Simulation summary

crystal & space group & system & experiment & functional & result \\
\hline
orthorhombic C$_6$H$_{10}$N$_2$O$_4$ & Ibam & - & - & r2SCAN+D3(BJ) & theoretical minimum vertical band gap 1.729 eV \\
cubic Ba$_2$ZnSeO$_6$ & Fm$\bar{3}$m & [001] axis strained uniaxially by -1.2% & - & HSEsol & theoretical minimum vertical band gap 1.112 eV \\
cubic Fr$_2$PdF$_6$ & Fm$\bar{3}$m & - & - & DD-PBE0 & theoretical minimum vertical band gap 7.720 eV \\
monoclinic TiPt$_2$S$_2$Se$_4$ & Cm & - & - & HSE06+D3 & theoretical minimum vertical band gap 1.188 eV \\
AgScSe2 & P3m1 & on the lattice of AgAlSe2 & - & SCAN & theoretical minimum vertical band gap 1.152 eV \\
trigonal Zr$_2$HfS$_2$Se$_4$ & P3m1 & (0001) plane strained biaxially by +1.5% & - & rev-vdW-DF2 & theoretical minimum vertical band gap 0.939 eV \\
AgInSeS & R3m & - & - & v2-sregTM & theoretical minimum vertical band gap 0.303 eV \\
triclinic C$_4$H$_8$N$_{10}$O$_8$ & P$\bar{1}$ & (010) plane strained biaxially by +1.6% & - & DFT (LDA) & theoretical minimum vertical band gap 2.705 eV \\
CH4N2Se & P-421m & - & - & HSE12s & theoretical minimum vertical band gap 4.722 eV \\
rhombohedral NaLi$_2$Rh$_3$S$_6$ & R$\bar{3}$ & +1.6% strain along [0001], no Poisson relaxation & - & DSH & theoretical minimum vertical band gap 2.575 eV \\
monoclinic CdAl$_4$As$_2$P$_2$S & Pm & - & - & DFT-HSE06 & theoretical minimum vertical band gap 2.345 eV \\
monoclinic CdIn$_4$Se$_7$ & C2/c & same cell size and shape as CdGa$_4$Se$_7$ & - & DFT-r2SCAN & theoretical minimum vertical band gap 0.931 eV \\
rhombohedral Pb$_4$SSe$_2$Te & R3m & - & - & DFT-r2SCAN & theoretical minimum vertical band gap 0.793 eV \\
davemaoite (CaSiO$_3$) & Pm$\bar{3}$m & under an applied pressure of 9 GPa & - & DFT-HSE06 & theoretical minimum vertical band gap 7.501 eV; hole conductivity effective mass (directional harmonic mean) 0.840 m₀ \\
orthorhombic CaGa$_2$Se$_2$Te$_2$ & Cccm & - & - & DFT-HSE06 & theoretical minimum vertical band gap 1.899 eV; hole conductivity effective mass (directional harmonic mean) 0.520 m₀ \\
2H-ScCuO$_2$ & P6$_3$/mmc & shear strain of +1.2% between the [1$\bar{1}$00] and [11$\bar{2}$0] directions & unstrained ScCuO2 (3-layer polytype, R-3m): optical gap 3.88 eV (powder, UV-vis absorption spectra) & DD-r2SCANH & theoretical minimum vertical band gap 4.051 eV \\
monoclinic Al$_2$TeS$_4$ & C2/m & shear strain of +1.5% between the [010] and [100] directions & - & HSE06+D3 & theoretical minimum vertical band gap 2.654 eV; hole conductivity effective mass (directional harmonic mean) 0.964 m₀; strain energy per atom 0.058 meV/atom; shear stress component 0.045 GPa \\
CaNiO3 & P63mc & - & - & evGW0@r2SCAN & theoretical minimum vertical band gap 3.795 eV \\
monoclinic Ge$_2$Zn$_2$S$_3$Te & Cm & same cell size and shape as Ge$_2$Sn$_2$S$_3$Te & - & DFT-HSE06 & theoretical minimum vertical band gap 1.372 eV \\
triclinic C$_{11}$H$_{15}$CuCl$_2$N$_2$O$_2$ & P1 & - & - & PBEsol0 & theoretical minimum vertical band gap 2.210 eV \\
triclinic PN$_2$F$_5$ & P1 & - & - & r2SCAN+D4 & theoretical minimum vertical band gap 8.184 eV \\
BaSb & P-6m2 & - & - & AK13 & theoretical minimum vertical band gap 1.153 eV \\
K2Ti4O9 & C2/m & at 12 GPa & K2Ti4O9 (C2/m) at ambient pressure: band gap 3.54 eV (optical absorption edge) & DFT-HSE06 & theoretical minimum vertical band gap 5.072 eV \\
chalcopyrite MgGeP$_2$ & - & under an applied pressure of 3 GPa & MgGeP2 (sphalerite, F-43m) at ambient pressure: band gap 2.0 eV & MS2 & theoretical minimum vertical band gap 1.682 eV \\
monoclinic Ta$_3$NbO$_{10}$ & Cm & ε$_{biax}$ = +1.6% in the (001) plane, all other strains zero & - & GW (G0W0 from r2SCAN) & theoretical minimum vertical band gap 3.086 eV \\
monoclinic C$_4$H$_4$Cl$_2$HgN$_2$O & P2$_1$/c & under an applied pressure of 1.5 GPa & - & SCAN+rVV10 & theoretical minimum vertical band gap 3.360 eV \\
orthorhombic InS & Pnnm & shear strain of +2.25% between the [010] and [100] directions & unstrained InS (orthorhombic, Pnnm): smallest direct gap 2.58 eV (single crystal, 10 K, optical absorption) & DFT-r2SCAN & theoretical minimum vertical band gap 2.115 eV \\
monoclinic CaV$_2$O$_6$ & C2/m & (001) plane strained biaxially by +2.4% & - & DD-r2SCANH & theoretical minimum vertical band gap 5.533 eV \\
orthorhombic MgZn$_2$Te$_3$ & Imm2 & - & - & WC & theoretical minimum vertical band gap 1.483 eV \\
K3SF & Pm-3m & - & - & GW (G0W0 from r2SCAN) & theoretical minimum vertical band gap 4.615 eV; median of the energy distribution of optical transitions 8.325 eV \\
rhombohedral AgF$_2$H & R$\bar{3}$m & ε$_{biax}$ = +2% in the (0001) plane, all other strains zero & - & rSCAN & theoretical minimum vertical band gap 1.970 eV \\
AgLi2InF6 & R3 & - & - & DFT-r2SCAN & theoretical minimum vertical band gap 2.531 eV \\